First-principles data

At the PBE level, zincblende gallium arsenide shows a polycrystalline P-wave velocity of 4.680 km s⁻¹, a polycrystalline transverse sound velocity of 2.798 km s⁻¹ and a ΘD (elastic) of 318.5 K. In experiments on GaAs (F-43m), the longitudinal speed of sound is 5.24 km/s, the transverse speed of sound is 3.35 km/s (single crystal, 300 K, piezoelectrically active shear mode) and the Debye temperature is 344 K (0 K). At the SevenNet-0 (machine-learned potential) level, antiperovskite GaCr₃N shows a polycrystalline P-wave velocity of 6.423 km s⁻¹, a polycrystalline transverse sound velocity of 2.700 km s⁻¹ and a ΘD (elastic) of 406.2 K. According to MEAM (force field), Co₆FeMn (Fm-3m, No. 225) has a polycrystalline P-wave velocity of 5.993 km s⁻¹, a polycrystalline transverse sound velocity of 3.045 km s⁻¹ and a ΘD (elastic) of 453.4 K. At the PET-OMat-S (machine-learned potential) level, Hf₃P₄ (I-43d, No. 220) shows a polycrystalline P-wave velocity of 4.835 km s⁻¹, a polycrystalline transverse sound velocity of 2.590 km s⁻¹ and a ΘD (elastic) of 333.8 K. At the PET-OMat-S (machine-learned potential) level, yttrium nitride (Fm-3m, No. 225) (in the ScN lattice) shows a polycrystalline P-wave velocity of 9.226 km s⁻¹, a polycrystalline transverse sound velocity of 5.046 km s⁻¹ and a ΘD (elastic) of 741.5 K. According to PET-MAD-S 1.6+D3(BJ) (machine-learned potential), PbGeSi₄N₈ (F-43m, No. 216) has a polycrystalline P-wave velocity of 8.523 km s⁻¹, a polycrystalline transverse sound velocity of 4.972 km s⁻¹ and a ΘD (elastic) of 777.2 K. According to PBEsol, Bi₃Lu₄P (Pm-3m, No. 221) (in the Lu₄Sb₃P lattice) (remark: doubtful) has a polycrystalline P-wave velocity of 3.680 km s⁻¹, a polycrystalline transverse sound velocity of 2.101 km s⁻¹ and a ΘD (elastic) of 236.7 K. At the MACE-MPA-0 (machine-learned potential) level, cobalt aluminide (Pm-3m, No. 221) (in the IrAl lattice) shows a polycrystalline P-wave velocity of 5.474 km s⁻¹, a polycrystalline transverse sound velocity of 3.505 km s⁻¹ and a ΘD (elastic) of 479.9 K. Measurements on unstrained CoAl (Pm-3m) find a Debye temperature of 630 K (calorimetric, adiabatic low-temperature calorimetry). At the r2SCAN level, rocksalt tin monosulfide shows a polycrystalline P-wave velocity of 4.507 km s⁻¹, a polycrystalline transverse sound velocity of 2.556 km s⁻¹ and a ΘD (elastic) of 291.4 K. Experiment gives SnS (Pnma) a longitudinal speed of sound of 3715 m/s (ultrasonic pulse echo) and a transverse speed of sound of 1701 m/s (ultrasonic pulse echo). Experiment gives SnS (orthorhombic, Pnma) a Debye temperature of 270 K (80 K). At the PBE level, BAl3P2As2 (Pmm2) shows a polycrystalline P-wave velocity of 6.891 km s⁻¹, a polycrystalline transverse sound velocity of 3.974 km s⁻¹ and a ΘD (elastic) of 486.7 K. According to AM05, rocksalt tin monoselenide (Fm-3m, No. 225) has a polycrystalline P-wave velocity of 3.950 km s⁻¹, a polycrystalline transverse sound velocity of 2.284 km s⁻¹ and a ΘD (elastic) of 253.4 K. Experimentally, SnSe (Pnma) has a longitudinal speed of sound of 2730 m/s (ultrasonic pulse echo), a transverse speed of sound of 1250 m/s (ultrasonic pulse echo) and a Debye temperature of 189 K (polycrystal, calorimetric, T^3 term of the low-temperature heat capacity). According to CHGNet 0.3.0 (machine-learned potential), cubic strontium stannate has a polycrystalline P-wave velocity of 6.425 km s⁻¹, a polycrystalline transverse sound velocity of 3.370 km s⁻¹ and a ΘD (elastic) of 466.4 K.